HISS gives BaGd₂Se₃ (No. 12) a largest spin moment on one atom of 7.167 μB.
DFT-LDA gives Cd₃Mg₅ (No. 65) (constrained to the Mg₅Ag₃ lattice) a density of states within about 0.2 eV of the Fermi level of 0.309 states/eV per atom.
WC predicts that lanthanum pyrosilicate (No. 227) has a calculated smallest direct gap of 4.017 eV.
MACE-MPA-0 (machine-learned potential) gives MgNi₆ScTi₄ (No. 139) (uniaxially strained by -1.6% along [110]) a volume of 14.2 Å³ per atom.
r²SCAN gives YFeNi4 (F-43m) a volume of 13.3 Å³ per atom.
LC-ωPBE predicts that Ag₂GeS₃ (No. 36) has a calculated smallest direct gap of 6.971 eV. As measured, Ag2GeS3 (Cmc21) has a smallest direct gap of 2.13 eV (powder, UV-vis diffuse reflectance).
r²SCAN gives Al₄IrPt₂ (No. 12) a volume of 15.5 Å³ per atom.
r²SCAN predicts that MoSeTe (No. 8) has a hole mass (harmonic mean over directions) of 1.180 m_e.
DFT-LDA gives Ge₃MgS₂Se₂ (No. 166) (remark: doubtful: it includes the strain energy of another functional's geometry) a formation energy of -0.52 eV per atom.
GGA-PBEsol predicts that B2PAs (R3m) (+2.4% biaxial strain in the (10-10) plane, other dimensions held) has a static dielectric constant of 9.8.
GGA-PBEsol predicts that Pt₅Yb (No. 8) (under biaxial strain of -2% in the (001) plane) has a calculated band gap of 0.00 eV.
GGA-PBEsol gives FeHZr (No. 51) a volume of 11.1 Å³ per atom.
GGA-PBEsol predicts that Pb₃Se₇Zn₄ (No. 8) has a mean electron effective mass of 0.68 electron masses.
r²SCAN predicts that VMoB2 (Cm) has a formation energy of -0.72 eV per atom.
HSE06@PBE predicts that β-antimony sesquioxide (uniaxially strained by -0.75% along [001]) has a calculated band gap of 2.79 eV. Measurements on unstrained Sb2O3 (orthorhombic, Pccn) find an optical gap of 3.3 eV.
GLLB-SC predicts that K2NiF4-type calcium orthosilicate (pressurized to 16 GPa) has a mean electron effective mass of 0.65 electron masses.